First-principles data

r²SCAN predicts that Hf₂TiPt₉ (#164) has a volume per atom of 15.8 Å³/atom. r²SCAN gives YZrPb (#129) a unit-cell edge length a of 4.399 Å, a c lattice constant of 8.336 Å, a calculated density of 7.975 g/cm³, a mean NN distance of 3.142 Å and a mean interatomic distance between lead and its 9 nearest neighbouring atoms of 3.169 Å. SevenNet-0+D3(BJ) (machine-learned potential) gives InPO₄ (#82) a bulk elastic modulus of 18 GPa. As measured, InPO4 (Cmcm) has a bulk modulus of 97 GPa (powder, synchrotron XRD in a diamond anvil cell). r²SCAN gives Sr₂TeF₂ (#139) (remark: doubtful: two programs disagree under PBEsol) a lattice thermal conductivity in the c direction at 300 K of 3.014 W/mK. SOGGA predicts that CdZrZn₂ (#123) has an E_f of -0.16 eV per atom. GGA-PBEsol gives SrGa₆ (#123) (remark: without LO-TO splitting) a highest-frequency Γ mode without LO–TO splitting of 261 cm-1. PET-MAD-S 1.6 (machine-learned potential) gives Ti₅Ru (#123) a single-crystal elastic constant C44 of 69.85 GPa, a ν_VRH of 0.288, a longitudinal acoustic velocity (polycrystalline average) of 5.525 km s⁻¹, a polycrystalline shear wave velocity of 3.013 km s⁻¹ and a θD from the mean sound velocity of 392.7 K. DFT-LDA gives luzonite-type InGa₃P₄ (remark: doubtful: it includes the strain energy of another functional's geometry) a ΔH_mix relative to InP (F4̄3m) and GaP (F4̄3m) of 21.94 meV per atom. PET-OMat-S (machine-learned potential) gives Mg₃Cd₃S₄Se₂ (#99) a lowest Γ-point phonon frequency excluding acoustic modes (imaginary reported as negative) of 37.77 cm-1. r²SCAN predicts that L10 ZnPt has an E_f of -0.62 eV per atom. MACE-MPA-0 (machine-learned potential) predicts that AgAlSeTe (Cc) has a VRH shear modulus G of 15.15 GPa, a Young's modulus E in the Hill approximation of 40.67 GPa, a ν_VRH of 0.342, a longitudinal acoustic velocity (polycrystalline average) of 3.555 km s⁻¹, a polycrystalline shear wave velocity of 1.742 km s⁻¹ and a θD from the mean sound velocity of 191.0 K. RPA@r2SCAN gives NaRhS₂ (#164) an E_f of -0.97 eV per atom. SevenNet-0 (machine-learned potential) predicts that YMgAl (Imma) has an E_f of -0.31 eV per atom. HSE gives TiRh₂ (#65) (+1% (001) biaxial strain, out-of-plane dimension fixed) a N(E) within ~0.2 eV of EF of 0.462 states/eV per atom, a strain energy per atom of 4.521 meV per atom and an average in-plane normal stress (+ tensile, − compressive) of 5.089 GPa. HISS predicts that SrMgZnGa₂ (#119) has a calculated bandgap of 0.00 eV. GGA-PBEsol predicts that In₂Ga₂BAs₅ (#119) (remark: without LO-TO splitting) has a highest-frequency Γ mode without LO–TO splitting of 515 cm-1. PET-OMAD-S (machine-learned potential) predicts that Mg₃CdS₄ (#115) has a lowest Γ-point phonon frequency excluding acoustic modes (imaginary reported as negative) of 58.18 cm-1. PET-OMat-S (machine-learned potential) gives Mg3BN3 (P4/mmm) (+2.4% uniaxial strain along [110]) a volume per atom of 11.0 Å³/atom. In experiments on unstrained Mg3BN3 (P63/mmc), the volume is 12.46 Å³/atom (diffraction). r2SCAN+D3(BJ)-ATM predicts that Ge₂N₂O (#36) has a lowest Γ-point phonon frequency excluding acoustic modes (imaginary reported as negative) of 143.6 cm-1, a mean clamped-ion dielectric constant of 3.845 and a polarization-averaged long-wavelength refractive index of 1.961. Experimentally, Ge2N2O (phase not stated) has a refractive index of 1.8 (film, GeO2 layer nitrided by long ammonia anneal). GGA-PBEsol predicts that Cd2P2O7 (C2/m) (on the lattice of Co2P2O7) has a calculated smallest valence-to-conduction band gap at the same k-point of 4.356 eV. SevenNet-l3i5 (machine-learned potential) gives MgAg2SnS4 (I-42m) (remark: without LO-TO splitting) a highest-frequency Γ mode without LO–TO splitting of 313 cm-1. PBEsol+SOC predicts that ZrPd₅ (#65) has a N(E) within ~0.2 eV of EF of 0.440 states/eV per atom. r²SCAN predicts that Sr₃CaF₈ (#221) has a volume per atom of 15.5 Å³/atom. r²SCAN gives NaAcPb2SeS3 (Immm) an E_f of -1.40 eV per atom.